Calculated properties

According to PBEsol, Y$_{2}$BiO$_{2}$ [I4/mmm] (+1.5% uniaxial strain along [100]) (remark: doubtful) has an energy relative to the unstrained cell of 0.775 meV/atom.

At the r2SCAN+SOC level, In$_{5}$Ge [Cmmm] (remark: doubtful: it includes the strain energy of another functional's geometry) shows a formation energy of 0.11 eV/atom.

At the r2SCAN level, IrRh$_{5}$Si$_{4}$ [C2/m] shows a formation energy of -0.82 eV/atom.

Measurements on unstrained Mn2CoAl (F-43m) find a saturation moment per atom of 0.5 μB (polycrystal, 5 K, SQUID magnetometry). At the HLE17 level, Mn$_{2}$CoAl [F-43m] (+1% uniaxial strain along [001]) shows a net magnetic moment of 2.06 μB/atom.

According to PBEsol, Ta4CuNiAl4 [Amm2] has a density of states within about 0.2 eV of the Fermi level of 0.573 states/eV per atom, a shear modulus (Hill average) of 77.21 GPa, a Young's modulus (Hill average) of 201.4 GPa, a Poisson's ratio (Hill average) of 0.304, a longitudinal speed of sound in a polycrystal of 5.110 km/s and a transverse speed of sound in a polycrystal of 2.709 km/s.

According to PBEsol, Nb$_{7}$Au [P4/mmm] (at 4 GPa) has a lowest optical phonon at the zone centre (negative if imaginary) of 97.87 cm⁻¹.

At the PBEsol level, scheelite-type zirconium germanate (-1.6% biaxial strain in the (100) plane) shows a lowest optical phonon at the zone centre (negative if imaginary) of 161.1 cm⁻¹.

At the WC level, MgCdZn$_{2}$Se$_{2}$S$_{2}$ [C2] (remark: doubtful: it includes the strain energy of another functional's geometry) shows a formation energy of -0.84 eV/atom.

According to PBEsol, HfW3C2As2 [P3m1] has a lowest optical phonon at the zone centre (negative if imaginary) of 65.36 cm⁻¹.

At the r2SCAN level, Na$_{4}$AuIBrCl [P2/m] (+1.6% uniaxial strain along [001]) shows a static dielectric constant of 7.3.

According to r2SCANh, ScIn2N3 [Immm] has a theoretical band gap of 1.86 eV.

At the PBEsol level, V$_{4}$ZnGeC$_{2}$ [P-6m2] shows an elastic constant C33 of 299.6 GPa, an elastic constant C44 of 128.2 GPa, a Poisson's ratio (Hill average) of 0.240, a longitudinal speed of sound in a polycrystal of 7.221 km/s, a transverse speed of sound in a polycrystal of 4.225 km/s and an elastic Debye temperature of 616.2 K.

At the MACE-MPA-0 (machine-learned potential) level, Pd$_{3}$Pt$_{5}$B$_{4}$ [Cm] (remark: doubtful: it relaxed to a cell whose proportions differ from the given one's by over 8%) shows a volume of 13.3 Å³/atom.

According to HSE06, LaCaSi$_{4}$ [P-3m1] (on the lattice of SrCaSi4) has a theoretical band gap of 0.00 eV.

Measurements on unstrained V2O5 (Pmmn) find a volume of 12.65 Å³/atom (diffraction). At the PBEsol level, alpha-vanadia [Pmmn] (-3% biaxial strain in the (100) plane) shows a volume of 12.2 Å³/atom.

According to PET-OMAD-S (machine-learned potential), Ti$_{2}$MoPt [Fm-3m] has a volume of 15.0 Å³/atom.

According to r2SCAN, Fe$_{2}$Co$_{3}$Mn [P4mm] has a volume of 11.8 Å³/atom.

At the PBEsol+DMFT level, Fe$_{5}$Al$_{4}$Si [P4/mmm] (+3% biaxial strain in the (110) plane) shows a largest lasting moment of a d shell in the paramagnet of 0.671 μB, a largest instantaneous moment of a d shell of 1.757 μB and a mass enhancement of the quasiparticles of 1.709.

At the PBEsol level, LaOF (lanthanum oxyfluoride) [P4/nmm] (on the lattice of PrOF) shows a lowest optical phonon at the zone centre (negative if imaginary) of 110.6 cm⁻¹.

According to WC, Nb3Zn [Pm-3m] has a lowest optical phonon at the zone centre (negative if imaginary) of 177.7 cm⁻¹.

At the SCAN level, TaPd$_{6}$In [P4/mmm] shows a density of states within about 0.2 eV of the Fermi level of 0.129 states/eV per atom.

According to DD-RSH-CAM, Rb$_{2}$BaSn$_{2}$Te$_{4}$ [C2/m] has a theoretical smallest direct gap of 1.315 eV.

According to MACE-MPA-0 (machine-learned potential), Hf$_{2}$ZrN [Cmmm] (+2.4% uniaxial strain along [010]) (remark: without LO-TO splitting) has a highest zone-center phonon frequency of 393 cm-1.

In experiments on unstrained Sc2S3 (Fddd), the density is 2.91 g/cm³. At the r2SCAN level, Sc2S3 [R-3c] (+1.6% biaxial strain in the (11-20) plane) shows a lattice constant a of 6.507 Å, a lattice constant c of 17.90 Å, a density of 2.870 g/cm³, a mean distance to the nearest neighbour of 2.562 Å, a shortest distance from S to its first shell of neighbours of 2.557 Å and a longest distance from S to its first shell of neighbours of 2.646 Å.